crystal, symmetry, case, measured, method, remark, calculated E_g (direct) [eV]
trigonal Al₂BPAs₂, #156, -1% biaxial strain in the (0001) plane, -, LDA, -, 0.448
BSeF, Amm2, -, -, HSE06+D3, -, 3.518
orthorhombic AuFrS, #63, -, -, PBE0, -, 2.906
BaRu2S4O2, C2, -, -, HSEsol, doubtful, 0.496
α-Ga2O3, R-3c, +1.5% uniaxial strain along [1-100], "unstrained Ga2O3 (α (corundum), R-3c): smallest direct gap = 5.3 eV", HSE06, -, 4.771
orthorhombic SnAuAgLi₂S₄, #23, -, -, TM, -, 1.017
InGaP2, Cm, -, "InGaP2 (alloy, F-43m): band gap = 1.9 eV (295 K)", HSE06, -, 1.765
GePb2Te3, P-3m1, -, -, CAM-B3LYP, -, 3.337
monoclinic AlCdSiN₃, #4, -, -, HSE06, -, 4.165
SrZn2F6, P-31m, +2% uniaxial strain along [1-100], -, DD-RSH-CAM, -, 11.88
GeSi3, P-4m2, +0.75% biaxial strain in the (001) plane, -, GFN1-xTB (tight binding), -, 0.364
Ca2MgS3, P-3m1, -, -, GW (G0W0@LDA), -, 5.079